Computed values

We ran N12 on the (100) facet of LaMn2SiN (space group Cmcm) (7.6 Å thin film) (remark: not the ground state) and found that its work function φ is 3.31 eV.

We ran optB86b-vdW on a Ge atom occupying a Si lattice site (6-fold site) in TiTaSi (space group P31m) (1 of 9 replaced) (remark: doubtful: the average over energy may be far from the value at the Fermi level itself, and can even change the other way) and found that its density of states within about 0.4 eV of the Fermi energy is 0.793 states/eV per atom.

We ran PBEsol on Ti5W (space group Cmmm) and found that its density of states within about 0.4 eV of the Fermi energy is 1.508 states/eV per atom.

We ran EV93 on a two-dimensional crystal of TiSn4S9Se (space group Cm) (2 monolayers) and found that its calculated band-gap energy is 0.55 eV.

When Y2Ag2Te3S (space group Cm) is calculated with r2SCAN, the directional harmonic mean hole mass ⟨1/mh*⟩⁻¹ is 0.383 m_0, the Hill-averaged shear modulus GH is 23.78 GPa, the Young's modulus E in the Hill approximation is 61.74 GPa, the mixing enthalpy with respect to P-421m YAgS2 and P-421m YAgTe2 is 16.58 meV/atom, the ν_VRH is 0.298 and the longitudinal sound velocity vl (polycrystalline) is 3.694 km/s.

When a Zr atom occupying a Nb lattice site in NbOI3 (space group C2) (1 of 6 replaced) is calculated with HSE06 (remark: doubtful: it includes the strain energy of another functional's geometry), the ΔE_sub is -0.96 eV.

We ran AM05 on Mn6Co6WGe5 (space group Cm) (dopants close together) and found that its density of states within about 0.4 eV of the Fermi energy is 0.908 states/eV per atom, its spin polarisation in the vicinity of the Fermi level is -8.99 %, its total spin moment ms of the cell is 26.42 Bohr magnetons and its maximum spin magnetic moment on a single atom is 2.641 Bohr magnetons.

We ran HSE06 on a neutral native O interstitial in V2OF4 (space group P-1) (supercell of 28 atoms) and found that its calculated largest eigenvalue gap in the neighborhood of the Fermi level is 1.951 eV, its calculated energy gap between occupied and unoccupied states is 1.951 eV, its total spin moment ms of the cell is 14 Bohr magnetons and its maximum spin magnetic moment on a single atom is 1.654 Bohr magnetons.

When the (001) facet of CaIrIn2 (space group Cmcm) (8.0 Å thin film) is calculated with r2SCAN, the density of states within about 0.2 eV of the Fermi energy is 0.499 states/eV per atom.

When FePtNi2 (space group I4/mmm) is calculated with r2SCAN, the density of states within about 0.2 eV of the Fermi energy is 0.823 states/eV per atom, the Fermi-surface average of vF is 2.888 10⁵ m/s, the spin polarisation in the vicinity of the Fermi level is -65.15 % and the maximum spin magnetic moment on a single atom is 3.207 Bohr magnetons.

When a neutral Sc monovacancy in ScMnGe (space group P31m) (supercell of 27 atoms) is calculated with PBEsol+DMFT, the maximum dynamically screened moment of a d shell in the paramagnetic state is 3.424 Bohr magnetons and the largest instantaneous d-shell magnetic moment is 3.597 Bohr magnetons.

We ran PBEsol on Fe3Co3Pt2 (space group Fmmm) and found that its density ρ is 12.66 g cm⁻³, its mean nearest-neighbour (NN) spacing is 2.571 Å, its unit-cell parameter a is 7.253 Å, its lattice constant b is 7.290 Å, its unit-cell parameter c is 7.291 Å and its mean separation ⟨d⟩ between platinum and its 12 closest neighbors is 2.573 Å.

We ran WC on ZrTaNb4N6 (space group P3m1) and found that its density of states within about 0.4 eV of the Fermi energy is 0.253 states/eV per atom.

We ran PBEsol on the (001) facet of Au2Cu3Al2 (space group C2/m) (18.9 Å thin film) and found that its surface energy σ is 1.33 J/m².

We ran HSE06 on the (11-20) facet of TiPtGa (space group P63/mmc) (8.7 Å thin film) (remark: doubtful: it includes the strain energy of another functional's geometry) and found that its surface energy σ is 1.97 J/m².

When VHf3NbC5 (space group Imm2) is calculated with PBEsol, the density of states within about 0.2 eV of the Fermi energy is 0.316 states/eV per atom, the Hill-averaged shear modulus GH is 198.1 GPa, the Young's modulus E in the Hill approximation is 477.5 GPa, the ν_VRH is 0.205, the longitudinal sound velocity vl (polycrystalline) is 7.012 km/s and the speed of sound (shear waves, polycrystal) is 4.269 km/s.

We ran HSE06 on a neutral V vacancy in Ti5VC3 (space group Cmmm) (36-atom cell, from the pure elements) (remark: doubtful: it includes the strain energy of another functional's geometry) and found that its E_f is 5.14 eV.

When a Zn atom occupying a Ge lattice site in rutile GeO2 (1 of 16 replaced) is calculated with PBEsol (remark: doubtful: the moment doesn't fit the electron count, so bands are partly filled on this k-mesh), the calculated largest eigenvalue gap in the neighborhood of the Fermi level is 1.670 eV and the calculated energy gap between occupied and unoccupied states is 0.000 eV. In the lab, undoped GeO2 (rutile, P42/mnm) shows a band gap of 4.6 eV (single crystal, spectroscopic ellipsometry).

We ran PBEsol on the (10-10) surface of Mo2PtC (space group P-3m1) (10.0 Å film) and found that its density of states within about 0.2 eV of the Fermi energy is 0.717 states/eV per atom.

We ran HSE06 on a neutral Pd-on-Sc antisite (11-fold site) in Sc5Pd2As (space group Fmmm) (32-atom cell, from the pure elements) (remark: doubtful: it includes the strain energy of another functional's geometry) and found that its E_f is 0.02 eV.

When the (0001) facet of In2Se (space group P-3m1) (11.1 Å thin film) is calculated with r2SCAN, the work function φ is 3.61 eV.

We ran PBEsol on the (001) facet of Zr8Bi (space group I4/mmm) (6.3 Å thin film) and found that its work function φ is 3.68 eV.

We ran PET-OMAD-S (machine-learned potential) on W substituting for Nb in Nb2Pd9Bi (space group P4/mmm) (1 in 4) and found that its ΔE_sub is 1.83 eV.

We ran LDA on a thin film exposing the (001) face of TaNb2 (roughly 10 angstroms thick) and found that its density of states within about 0.2 eV of the Fermi energy is 1.062 states/eV per atom.

We ran WC on the (101) facet of BeCu2I4 (space group I-42m) (21.0 Å thin film) and found that its calculated band-gap energy is 2.25 eV.

When a neutral H interstitial in Hf4ZnN2 (space group P21/m) (28-atom cell, from the pure elements) is calculated with PBEsol, the E_f is -0.69 eV.

When a neutral Rb vacancy in RbVSe2 (space group Fddd) (32-atom cell) is calculated with r2SCAN, the density of states within about 0.4 eV of the Fermi energy is 0.431 states/eV per atom, the spin polarisation in the vicinity of the Fermi level is 86.90 %, the total spin moment ms of the cell is 15 Bohr magnetons and the maximum spin magnetic moment on a single atom is 1.833 Bohr magnetons.

We ran r2SCAN on a neutral S-on-Se antisite in a sheet of SnSSe (supercell of 24 atoms) and found that its conduction band minimum below the vacuum level is 5.23 eV.

When La2Ni2O5 (space group C2/c) is calculated with r2SCAN, the maximum spin magnetic moment on a single atom is 1.591 Bohr magnetons.

When a neutral Cu monovacancy (next to 2 Ag, 6 Co and 4 Cu) in Co3Ag2Cu3 (space group Cm) (supercell of 24 atoms) is calculated with HSE12 (remark: doubtful: the cells may be in different spin or electronic states, so their differences needn't come from the stated change), the spin polarisation in the vicinity of the Fermi level is -18.32 %, the total spin moment ms of the cell is 18.32 Bohr magnetons and the maximum spin magnetic moment on a single atom is 2.318 Bohr magnetons.

When a Fe atom occupying a Mo lattice site (site 1 of 3) in Mo3VS3Se5 (space group P3m1) (1 of 9 replaced) is calculated with PBEsol+DMFT, the maximum dynamically screened moment of a d shell in the paramagnetic state is 0.801 Bohr magnetons and the largest instantaneous d-shell magnetic moment is 1.893 Bohr magnetons.

We ran HSE06 on the (101) surface of Mg5Sc4 (space group I4/mmm) (8.4 Å film) (remark: doubtful: it includes the strain energy of another functional's geometry) and found that its surface energy σ is 1.23 J/m².